Calculated properties

## Pd3Au3Sn2 (R-3m, #166)
DFT-PBE results
near-Fermi-level density of states (DOS, window half-width ≈ 0.2 eV): 0.408 states/eV per atom

## LuInO3 (R-3)
DFT-PBEsol results
computed minimum direct band gap: 2.684 eV

## SnSi2 (Cm, #8), +2.4% uniaxial deformation along [100]
PET-OMat-S (machine-learned potential) results
strain energy: 4.224 meV/atom
stress along the uniaxial loading direction (positive for tension): 2.257 GPa

## La3Si2N3O4 (Immm, #71), +2.25% equibiaxial strain in (001), other strain components zero
vdW-DF-cx results
hole effective mass (harmonic mean over directions): 1.920 mₑ
strain energy: 16.85 meV/atom
average in-plane stress (tensile positive): 9.525 GPa

## Pb3CdTe4 (Imma, #74), -0.8% (100) biaxial strain
DFT-PBEsol results
cell volume per atom: 31 A^3/atom

## Ge5SSe2Te2 (Cm, #8), -3% (001) biaxial strain
DFT (LDA) results
computed band-gap energy: 0.0 eV

## W4Se7Te (Pm, #6), +1.6% (001) biaxial strain
r2SCAN+D3(BJ) results
distance from tellurium to the furthest atom in its first coordination sphere: 2.715 Å
strain perpendicular to the (001) plane: -0.684 %

## wurtzite BN
DFT (r2SCAN) results
remark: doubtful: it includes the strain energy of another functional's geometry
relative energy vs. the P-6m2 polymorph: 91.87 meV/atom

## Pb5C4Ge (R3m, #160)
DFT-PBE results
cell volume per atom: 22 A^3/atom

## Fe3Pt (P-4m2)
SevenNet-l3i5 (machine-learned potential) results
remark: doubtful
cell volume per atom: 13 A^3/atom
lab value: Fe3Pt (Pm-3m): volume 12.97 Å³/atom (diffraction)

## Zr4SiGe3 (Pmm2)
DFT (r2SCAN) results
remark: doubtful: it includes the strain energy of another functional's geometry
ΔHf: -0.6 eV/atom

## ZnGeN2 (R3m, #160), under +2.25% shear between [11-20] and [1-100]
revPBE+D3(BJ) results
lowest optical phonon frequency at Γ (imaginary shown as negative): 116.9 cm^-1

## cubic perovskite BaRuO3 (Pm-3m, #221), fixed SrRuO3 cell
DFT-PBE results
total magnetic moment per atom: 0.3 μB/atom
lab value: unstrained BaRuO3 (3C cubic perovskite, Pm-3m): saturation moment per atom 0.16 μB

## La3Ge7 (Cmmm, #65)
PBE+D3(BJ) results
remark: doubtful: it includes the strain energy of another functional's geometry
ΔHf: -0.6 eV/atom

## half-Heusler LiInSn
DFT-PBEsol results
ΔHf: -0.2 eV/atom

## InPS4 (I-4, #82), +1.5% equibiaxial strain in (100), other strain components zero
DFT-PBEsol results
remark: without LO-TO splitting
highest-frequency Γ mode without LO–TO splitting: 539 cm^-1

## Cu5AuSn2 (Amm2, #38)
SevenNet-0 (machine-learned potential) results
ΔHf: 0.0 eV/atom

## K5PS4Cl2 (Amm2)
PET-OMAD-S (machine-learned potential) results
remark: without LO-TO splitting
highest-frequency Γ mode without LO–TO splitting: 534 cm^-1

## MgCdZn2O4 (P3m1, #156)
DFT (LDA) results
cell volume per atom: 12 A^3/atom

## SnGeS2 (P4mm, #99)
DFT (LDA) results
computed band-gap energy: 0.2 eV

## CdZnO2 (P3m1, #156), +1% (0001) biaxial strain
PET-OMat-S (machine-learned potential) results
cell volume per atom: 15 A^3/atom

## BeTe (F-43m, #216)
DFT-PBE results
cell volume per atom: 23 A^3/atom

## La2Co3Si2 (P21/c)
DFT-PBE results
ΔHf: -0.5 eV/atom

## Ti3Co3Ge2Si (P-6, #174), -1% (0001) biaxial strain
DFT-PBEsol results
strain perpendicular to the (0001) plane: 1.003 %

## Co6TiSi2 (P-6, #174), external pressure of 9 GPa
DFT-PBEsol results
cell length a: 6.530 Å
cell parameter along the c axis: 2.519 Å
calculated density: 8.170 g/cm³
mean nearest-neighbour distance: 2.312 Å
d_avg (Co site to first-shell neighbours): 2.432 Å

## AlCu (P4/mmm)
DFT-PBE results
cell length a: 2.822 Å
cell parameter along the c axis: 3.427 Å
calculated density: 5.508 g/cm³
mean nearest-neighbour distance: 2.630 Å
lab value: AlCu (η, C2/m): density 5.31 g/cm³

## BiFeO3 (P4mm)
rev-vdW-DF2 results
cell volume per atom: 13 A^3/atom
lab value: BiFeO3 (R3c): volume 12.48 Å³/atom (diffraction)

## ZrGeTe (P4/nmm, #129)
DFT (LDA) results
lowest optical phonon frequency at Γ (imaginary shown as negative): 90.55 cm^-1

## Zn3InAlO6 (R3m, #160)
HSE06+D3(BJ) results
computed minimum direct band gap: 3.098 eV

## orthorhombic TiNiSi, -1.5% uniaxial deformation along [010]
BLYP results
computed band-gap energy: 0.0 eV

## alpha-PdCl2, fixed CrCl2 cell
DFT-PBEsol results
computed band-gap energy: 0.0 eV

## Cu2ZnZrSe4 (I-42m, #121)
DFT-PBEsol results
cell volume per atom: 23 A^3/atom